{"compound": "K2TeO3", "space_group": "P-3, trigonal", "observed": "volume = 20.11 Å³/atom (diffraction)", "method": "r2SCANh", "mean atomic volume [Å³ per atom]": 20}
{"compound": "La2SrO4", "space_group": "I-42d, tetragonal", "method": "HSE", "computed minimum direct band gap [eV]": 5.43}
{"compound": "CaZnSn", "space_group": "P63/mmc", "method": "r²SCAN", "mass per unit volume [g/cc]": 4.95, "energy relative to competing phases [meV per atom]": 24, "E_coh [eV atom⁻¹]": 2.84, "electronic DOS g(EF) [per eV per atom]": 0.09}
{"compound": "Ga2Zn2Nd", "space_group": "I4/mmm, tetragonal", "method": "r²SCAN", "mass per unit volume [g/cc]": 7.33, "energy relative to competing phases [meV per atom]": 44, "electronic DOS g(EF) [per eV per atom]": 0.28}
{"compound": "CoIBr", "space_group": "I212121, orthorhombic", "method": "r2SCAN+U", "maximum altermagnetic spin splitting [eV]": 0.49, "average altermagnetic spin splitting [eV]": 0.075, "stabilization energy of the best altermagnetic state over the best non-altermagnetic state [meV per magnetic atom]": 6.0}
{"compound": "CrAlRb2O4", "space_group": "C2, monoclinic", "method": "GGA-PBE", "maximum on-site magnetic moment [μ_B]": 2.18, "saturation magnetic polarisation Js [T]": 0.26, "min(E_non-FM) − EFM [meV per magnetic atom]": 6}
{"compound": "USeS", "space_group": "P4/nmm, tetragonal", "observed": "USeS (Pnma): saturation moment per atom = 0.3633 μB (2 K, SQUID magnetometry)", "method": "r²SCAN", "magnetic moment per atom [μB per atom]": 0.0}
{"compound": "TcRb2Br6", "space_group": "Fm-3m, cubic", "method": "r²SCAN", "magnetic moment per atom [μB per atom]": 0.0}
{"compound": "SrCrB2O6", "space_group": "R-3, rhombohedral", "method": "r2SCAN+rVV10", "mass per unit volume [g/cc]": 3.94, "energy relative to competing phases [meV per atom]": 94, "E_coh [eV atom⁻¹]": 6.23}
{"compound": "Ti2Zn", "space_group": "R3m", "method": "r2SCAN+D4", "mean atomic volume [Å³ per atom]": 16}
{"compound": "PtNbSi", "space_group": "Pnma, orthorhombic", "method": "r²SCAN", "shear modulus [GPa]": 90, "Young's modulus E [GPa]": 239}
{"compound": "spinel Co3O4", "method": "r2SCAN+U", "computed VBM–CBM gap [eV]": 2.4}
{"compound": "TiBr2Cl", "space_group": "P-1", "method": "r2SCAN+rVV10", "mean atomic volume [Å³ per atom]": 27}
{"compound": "Cr2ZrH2", "space_group": "I-4, tetragonal", "system": "without spin polarization", "method": "GGA-PBE", "mean atomic volume [Å³ per atom]": 10}
{"compound": "VTiN2", "space_group": "P63/mmc, hexagonal", "method": "r²SCAN", "mean atomic volume [Å³ per atom]": 9}
{"compound": "LiCsSO4", "space_group": "Pna21, orthorhombic", "observed": "LiCsSO4 (Pnma): volume = 16.19 Å³/atom (diffraction)", "method": "r2SCAN0", "mean atomic volume [Å³ per atom]": 16}
{"compound": "NiKBr3", "space_group": "I4/mcm, tetragonal", "method": "r2SCAN+rVV10", "ΔEf [eV atom⁻¹]": -1.2}
{"compound": "RuReO4", "space_group": "P2/c", "method": "r²SCAN", "mass per unit volume [g/cc]": 9.39, "energy relative to competing phases [meV per atom]": 63, "E_coh [eV atom⁻¹]": 5.61, "electronic DOS g(EF) [per eV per atom]": 0.22}
{"compound": "K4CO5", "space_group": "Cm, monoclinic", "method": "r²SCAN", "mean atomic volume [Å³ per atom]": 19}
{"compound": "Hg2TlBr5", "space_group": "P21/m, monoclinic", "method": "r2SCAN+rVV10", "magnetic moment per atom [μB per atom]": 0.0}
{"compound": "BeMgN", "space_group": "R-3m, rhombohedral", "method": "HSE", "computed VBM–CBM gap [eV]": 0.0}
{"compound": "HgCuPS4", "space_group": "Pc, monoclinic", "method": "r²SCAN", "r2SCAN high-frequency relative permittivity": 7.65}
{"compound": "BePdAs", "space_group": "P4/nmm, tetragonal", "method": "r²SCAN", "mass per unit volume [g/cc]": 7.46, "energy relative to competing phases [meV per atom]": 261, "E_coh [eV atom⁻¹]": 3.76, "electronic DOS g(EF) [per eV per atom]": 0.32}
{"compound": "FeAlO5P", "space_group": "C2/m, monoclinic", "observed": "FeAlO5P (monoclinic): density = 3.14 g/cm³ (calculated from X-ray cell)", "method": "r²SCAN", "mass per unit volume [g/cc]": 3.47, "energy relative to competing phases [meV per atom]": 56, "E_coh [eV atom⁻¹]": 5.68}
{"compound": "HfCs2O3", "space_group": "Cmcm, orthorhombic", "method": "G0W0 from r2SCAN (with r2SCAN's spin-orbit coupling added)", "computed lowest direct G₀W₀ quasiparticle gap including SOC [eV]": 6.24, "computed Eg,dir − Eg (G0W0+SOC) [eV]": 0.02}
{"compound": "BeLaBO4", "space_group": "P63, hexagonal", "method": "r²SCAN", "magnetic moment per atom [μB per atom]": 0.0}
{"compound": "Nb3Sc2Si4", "space_group": "P21/c, monoclinic", "method": "GGA-PBE", "mean atomic volume [Å³ per atom]": 17}
{"compound": "cinnabar HgTe", "space_group": "P3121", "observed": "HgTe (zincblende, F-43m): band gap = 0.0 eV (298 K, zero-gap, direct)", "method": "r2SCAN+D4", "computed VBM–CBM gap [eV]": 0.8}
{"compound": "AgCsBr2", "space_group": "P3221, trigonal", "method": "r2SCAN+rVV10", "mass per unit volume [g/cc]": 4.34, "E_coh [eV atom⁻¹]": 2.93}
{"compound": "ReO2", "space_group": "Pbcn", "system": "no spin", "observed": "ReO2 (Pbcn): volume = 10.41 Å³/atom (diffraction)", "method": "r²SCAN", "mean atomic volume [Å³ per atom]": 10}
{"compound": "BiLa2", "space_group": "I4/mmm, tetragonal", "method": "HSE", "computed VBM–CBM gap [eV]": 0.0}
{"compound": "spinel Ti2CuS4", "method": "r2SCAN+rVV10", "mass per unit volume [g/cc]": 3.88, "energy relative to competing phases [meV per atom]": -35, "E_coh [eV atom⁻¹]": 5.13, "electronic DOS g(EF) [per eV per atom]": 0.46}